Computed values

Mo2CrIr5 intermetallic (space group Amm2)
functional: r²SCAN
volume: 14 Å³ per atom

Sc2FeGa3 (space group P-1)
functional: r²SCAN
volume: 17 Å³ per atom

IO8RbSe2 (space group C2/m)
functional: r²SCAN
volume: 17 Å³ per atom

LaIr3Ga4 (space group P4/mmm)
functional: r²SCAN
volume: 18 Å³ per atom

MgMnO6Sb (space group P-31c)
functional: r2SCAN+U
volume: 11 Å³ per atom

rubidium plutonium fluoride (RbPuF4) (space group Pnma)
functional: r²SCAN
volume: 16 Å³ per atom

strontium scandium platinum phosphide (Sr2ScPt7P3) (space group I-4m2)
functional: r²SCAN
volume: 18 Å³ per atom

Sr2CuPdO4 (space group P4/mmm)
functional: r2SCAN+U
volume: 14 Å³ per atom

BaVN2 (space group Cmce)
functional: r²SCAN
volume: 17 Å³ per atom

AsK3Nb2Se11 (space group Cc)
functional: r2SCAN+rVV10
volume: 28 Å³ per atom
observed: volume = 27.76 Å³/atom (diffraction)

F5O7V6 (space group P1)
functional: r2SCAN+U
volume: 11 Å³ per atom

Co2RuAl3 (space group P4/mmm)
functional: r²SCAN
volume: 12 Å³ per atom

AsBa2Sb (space group Cmcm)
functional: r2SCAN+rVV10
volume: 36 Å³ per atom

C2SSeTi4 (space group P-6m2)
functional: r²SCAN
volume: 13 Å³ per atom

osmium chloride (OsCl3) (space group R-3m)
functional: r2SCAN+rVV10
volume: 24 Å³ per atom

Pd9AgSb2 (space group P4/mmm)
functional: r²SCAN
volume: 16 Å³ per atom

TiPdPt6 (space group P4/mmm)
functional: r²SCAN
volume: 15 Å³ per atom

barium iron rhodium oxide (Ba2FeRhO6) (space group Fm-3m)
functional: r2SCAN+U
volume: 13 Å³ per atom

AsBa2KO (space group P4/mmm)
functional: r2SCAN+rVV10
volume: 28 Å³ per atom

full-Heusler Co2SnZr
functional: r²SCAN
volume: 15 Å³ per atom
observed: volume = 15.13 Å³/atom (diffraction)

Ba5La3Te8 (space group R-3m)
functional: r2SCAN+rVV10
volume: 39 Å³ per atom

rubidium indium neptunium bromide (Rb2InNpBr6) (space group P21/c)
functional: r2SCAN+U
volume: 39 Å³ per atom

yttrium silver indium oxide (Y4AgInO) (space group Cmcm)
functional: r²SCAN
volume: 24 Å³ per atom

Ca2GaSn (space group P21/m)
functional: r²SCAN
volume: 28 Å³ per atom

Na3RuO4 (space group C2/m)
functional: r²SCAN
volume: 12 Å³ per atom

LiVRhGa (space group F-43m)
functional: r²SCAN
volume: 13 Å³ per atom

Sc3Zr3RuBi2 intermetallic (space group P-62m)
functional: r²SCAN
volume: 22 Å³ per atom

Y4AgAu2 intermetallic (space group R-3m)
functional: r²SCAN
volume: 26 Å³ per atom

AsLa6S5 (space group C2/m)
functional: r2SCAN+rVV10
volume: 26 Å³ per atom

Ba3S5Si (space group I4/mcm)
functional: r2SCAN+rVV10
volume: 27 Å³ per atom
observed: Ba3S5Si (Pnma): volume = 27.44 Å³/atom (diffraction)

copper aluminum selenide (Cu3Al2Se6) (space group I-42d)
functional: r²SCAN
volume: 22 Å³ per atom

Co2Pd2Pt5 (space group P-1)
functional: r²SCAN
volume: 14 Å³ per atom